| Crystal | Space group | System | Theory | Cell volume per atom [Å3/atom] | measured |
|---|---|---|---|---|---|
| gold bromide (AuBr3) | R-3m, rhombohedral | - | r2SCAN | 30.5 | AuBr3 (P21/c): volume 30.66 Å³/atom (diffraction) |
| Zr2MnVPt4 | Cmmm | - | r2SCAN+rVV10 | 16.3 | - |
| scheelite-type MoCaO4 | - | +1% equibiaxial strain in (110) | MACE-MPA-0 (machine-learned potential) | 13.9 | unstrained MoCaO4 (I41/a): volume 12.99 Å³/atom (298 K, diffraction) |
| Sc2Pb | P63/mmc | - | r2SCAN | 23.4 | - |
| NbTe2Br2 | P-1, triclinic | +3% equibiaxial strain in (001) | r2SCAN+D3(BJ) | 30.7 | - |
| IrRu | C2/m | - | HSE06 | 13.6 | - |
| HfVSn intermetallic | I4/mmm, tetragonal | - | r2SCAN | 19.2 | - |
| NaLiClBr | Pmm2 | - | HSE06 | 27.4 | - |
| silver mercury zirconium telluride (Ag2HgZrTe4) | I-42m, tetragonal | - | r2SCAN50 | 33.7 | - |
| Hg4BeS4Te | R3m, rhombohedral | - | PBEsol+U | 24.8 | - |
| Ti3Ru2Ir | P4/mmm | - | PET-OMAD-S (machine-learned potential) | 14.3 | - |
| half-Heusler IrTiAs | F-43m, cubic | -0.5% equibiaxial strain in (001) | r2SCAN | 17.1 | - |
| Li3PTe4 | P-43m | - | revTPSS | 39.0 | - |
| magnesium hafnium nitride (MgHf3N4) | Pm-3m, cubic | - | LDA | 10.9 | - |
| TiCoPtGa intermetallic | I-4m2, tetragonal | - | r2SCAN | 13.5 | - |
| hafnium telluride (HfTe) | P-6m2, hexagonal | - | LDA | 22.1 | - |
| LuIr intermetallic | P63/mmc, hexagonal | uniaxial strain ∥ [0001]: +1.2% | HSE12s | 21.4 | unstrained LuIr (Pm-3m): volume 18.46 Å³/atom (diffraction) |
| LiZrIrSi | F-43m | - | TM | 14.5 | - |
| Ti2Ga intermetallic | Cmcm, orthorhombic | - | HISS+SOC | 15.9 | Ti2Ga (P63/mmc): volume 16.15 Å³/atom (diffraction) |
| Ag2SnSTeSe | Cc | - | PET-OMat-S (machine-learned potential) | 29.1 | - |
| ordered Mg0.25Hg0.75S0.5Te0.5 | R3m, rhombohedral | -1% equibiaxial strain in (0001) | MACE-MPA-0 (machine-learned potential) | 31.1 | - |
| Cs2Pb2O3 | R-3m | - | HSE06 | 27.8 | - |
| Ge2C3 | Imma, orthorhombic | - | r2SCAN | 11.9 | - |
| Bi2Al5As2Sb | R3m, rhombohedral | - | PBEsol | 27.6 | - |
| ordered CsNaS0.5Te0.5 | P4mm, tetragonal | - | PBEsol | 34.1 | - |
| tungsten germanide (W7Ge) | Pm-3, cubic | - | MACE-MPA-0 (machine-learned potential) | 15.8 | - |
| LaPdP | I41md | - | r2SCAN | 21.3 | - |
| Ag3SbS2Te2 | C2, monoclinic | - | HSE06 | 28.6 | - |
| strontium aluminum oxide (Sr2Al2O5) | C2/m, monoclinic | - | AM05 | 12.8 | - |
| ordered MgS0.8Se0.2 | C2/m, monoclinic | - | PBEsol | 18.0 | - |
| PdGeSe4 | P2/m, monoclinic | - | LDA | 20.7 | - |
| ordered Cs1.5Rb0.5Se | P-4m2, tetragonal | at a pressure of 0.5 GPa | PBEsol | 44.9 | - |